Simulation summary

antimony selenobromide (Pnma), Se_Br (q = 0), vs. pure elements, 24 atoms/cell by PBE+D3 (remark: doubtful: it includes the strain energy of another functional's geometry) → formation energy 1.9 eV
MoFe2B4, (001) film, about 12 Å thick, with Os for the outermost Fe by r2SCAN → net magnetic moment 0.1 μB per atom
CrMn₂O₆, Sb_Cr in a sheet, substituted fraction x = 1/4 by PBE (remark: doubtful) → substitution energy 1.1 eV
aluminum nitride (F4̄3m), (110) face, film thickness 6.2 Å by PBEsol → mean distance to the nearest neighbour 1.824 Å, distance between the film's outermost nuclei 4.625 Å, shortest distance between two atoms 1.788 Å
cadmium germanium phosphide chalcopyrite, (110) face, film thickness 8.1 Å by PET-OMat-S (machine-learned potential) → surface energy 0.6 J/m²
ordered Sn₀.₅Ge₀.₂₅Si₀.₂₅, film, in (010) orientation,, ≈8-Å-thick layer with the outermost Ge substituted by Pb, indices in the ordered crystal's lattice basis by PBEsol → density of states within about 0.2 eV of the Fermi level 0.465 states/eV per atom
MgAl₂S₂Se₂ (I4₁md), V_Al (q = 0), supercell of 28 atoms by PBEsol → mean outward shift of the defect site's first shell of neighbours 0.104 Å, largest shift of a host atom 0.306 Å
NbMo₂ (P3̄m1), (101̄0) face, film thickness 7.7 Å by r2SCAN → work function 4.0 eV
YAlSc₄In₂N₈ (C2/m) by r2SCAN → hole mass (harmonic mean over directions) 0.517 m_e, energy of mixing from YSc2InN4 and AlSc2InN4 in the P2/m structure 31.32 meV/atom
Zr₄WC₅ (R3̄m), V_Zr (q = 0) (site 2 of 2), supercell of 30 atoms by r2SCAN → density of states within about 0.4 eV of the Fermi level 0.380 states/eV per atom
InBP2 (R3m), Zn substituting for In, 14.3% Zn by PBE+D3(BJ) → density of states within about 0.4 eV of the Fermi level 0.121 states/eV per atom
potassium niobate (Pm), V_Nb (q = 0), supercell of 30 atoms by PBE → mean outward shift of the defect site's first shell of neighbours -0.184 Å, largest shift of a host atom 0.910 Å
TiSiC₂ (R3m) by PET-MAD-S 1.6 (machine-learned potential) → formation energy -0.2 eV per atom
PbSnSe₂ (P4/nmm) by PBE → volume 29 Å³ per atom
Al₃BSb₂As₂ (Pmm2), Ge_B, substituted fraction x = 1/4 by LDA (remark: doubtful) → net spin moment of the cell 0.258 μB, largest spin moment on one atom 0.059 μB
vacancy-ordered double perovskite cesium hexabromoplatinate, In_Pt, substituted fraction x = 1/4 by PBEsol → substitution energy -1.0 eV
Co (Fm-3m), (111) surface, 8.0 Å film by LDA (remark: doubtful: it includes the strain energy of another functional's geometry) → surface energy 2.6 J/m² [observed: Co (Fm-3m): mean surface energy = 2.282 J/m² (high temperature, near melting point)]
BiSbSe2Te (P2/m), sheet, 1 layer by LDA (remark: doubtful) → hole mass (harmonic mean over directions) 0.428 m_e
titanium monosilicide (Cmmm) by PBE → lattice constant a 3.638 Å, lattice constant b 4.214 Å, lattice constant c 3.812 Å, density 4.316 g/cm³, mean distance to the nearest neighbour 2.635 Å, shortest distance between two atoms 2.635 Å [observed: TiSi (orthorhombic, Pnma): density = 4.34 g/cm³ (printed as specific gravity)]
HfZrTi₂S₈ (P2/m), Cl_S (site 3 of 4), dopant: Cl, 12.5% by LDA → calculated gap between filled and empty levels 0.000 eV
copper(I) oxide (Pn3̄m), (111) face, film thickness 5.0 Å by vdW-DF-cx → electron affinity 4.6 eV [observed: Cu2O (cuprite, Pn-3m): electron affinity = 3.1 eV (300 K, approximate)]
delta-Ni₂Al₃ by PBE → volume 14 Å³ per atom
Cu₂As (P4/nmm), (100) face, film thickness 7.5 Å by PET-OMat-S (machine-learned potential) → surface energy 0.8 J/m²
dicobalt boride (I4/mcm), (101) face, film thickness 4.8 Å by LDA → density of states within about 0.2 eV of the Fermi level 1.325 states/eV per atom, spin polarisation near the Fermi level -69.07 %, largest spin moment on one atom 1.108 μB
Zr₂Ir (I4/mcm), (101) face, film thickness 8.5 Å by PBEsol → work function 3.8 eV
Ti₅SiN₈ (I4̄), Liᵢ (q = 0), supercell of 28 atoms by PBEsol (remark: doubtful) → net spin moment of the cell 0.114 μB, largest spin moment on one atom 0.019 μB
In2PAs (P3m1), (11-20) surface, 4.2 Å film by PBEsol → mean distance to the nearest neighbour 2.512 Å, distance between the film's outermost nuclei 2.782 Å, shortest distance between two atoms 2.483 Å
TiW2CN2 (P-6m2), neutral W-on-Ti antisite, 24-atom cell by r²SCAN+SOC → density of states within about 0.4 eV of the Fermi level 0.138 states/eV per atom
Li₂TaNbO₆ (R3) by BLYP (remark: doubtful: it includes the strain energy of another functional's geometry) → energy of mixing from LiTaO3 and LiNbO3 in the R3c structure 2.363 meV/atom
TiNbMo₂ (Imm2), (010) face, film thickness 8.8 Å by r²SCAN+rVV10 → density of states within about 0.2 eV of the Fermi level 1.003 states/eV per atom
CoFe (P2/c) by MEAM (force field) → volume 11 Å³ per atom [observed: CoFe (Pm-3m): volume = 11.66 Å³/atom (diffraction)]
Al5GaN6 (P31m) by HSE06@PBE → calculated band gap 4.9 eV